{"compound": "NdScO3", "space_group": "Pnma", "experiment": "NdScO3 (Pnma): band gap 5.52 eV (film, ellipsometry)", "method": "PBE0", "remark": "4f levels left out", "computed bandgap [eV]": 6.93}
{"compound": "rutile TiO2", "experiment": "bulk modulus 209 GPa (rutile, ultrasonic)", "method": "BLYP", "bulk modulus B_0 [GPa]": 195}
{"compound": "tetragonal BiOBr", "space_group": "#129", "experiment": "a = 3.928, c = 8.116 Å (tetragonal)", "method": "r²SCAN+rVV10", "lattice parameter a [Å]": 3.919, "c-axis lattice parameter [Å]": 8.161}
{"compound": "Ag5IO6", "space_group": "#167", "experiment": "a = 5.937, c = 32.147 Å (diffraction)", "method": "optB88-vdW", "lattice parameter a [Å]": 5.946, "c-axis lattice parameter [Å]": 32.848}
{"compound": "Li2MoO6Te", "space_group": "#14", "method": "r²SCAN+rVV10", "formation energy [eV per atom]": -1.97}
{"compound": "β-GeS2", "space_group": "P21/c", "experiment": "a = 6.695, b = 16.037, c = 11.423 Å (monoclinic layered, single crystal, 300 K, single-crystal X-ray diffraction, on the paper's own axes)", "method": "optB86b-vdW", "lattice parameter a [Å]": 6.736, "b [Å]": 16.180, "c-axis lattice parameter [Å]": 11.307, "angle β between lattice vectors a and c [°]": 90.86}
{"compound": "marcasite FeTe2", "space_group": "#58", "method": "DFT-LDA", "net spin moment [μ_B/atom]": 0.00}
{"compound": "MnP-type PtGe", "space_group": "Pnma", "experiment": "a = 5.75, b = 3.72, c = 6.11 Å (powder, X-ray diffraction, on the paper's own axes)", "method": "r2SCAN meta-GGA", "lattice parameter a [Å]": 5.764, "b [Å]": 3.719, "c-axis lattice parameter [Å]": 6.131}
{"compound": "cubic double perovskite TaYbBa2O6", "method": "revPBE+D3", "spin magnetic moment of Yb [μB]": 0.84}
{"compound": "α-MnAs", "space_group": "#194", "experiment": "formation enthalpy -56.9 kJ/mol (298.15 K)", "method": "revPBE", "formation energy [eV per atom]": -0.21}
{"compound": "Heusler SnVNi2", "method": "optB86b-vdW", "remark": "in its own antiferromagnetic order", "net spin moment [μ_B/atom]": 0.00}
{"compound": "scheelite-type MoSrO4", "experiment": "volume 14.55 Å³/atom (diffraction)", "method": "B3LYP", "volume per atom [Å^3/atom]": 15.2}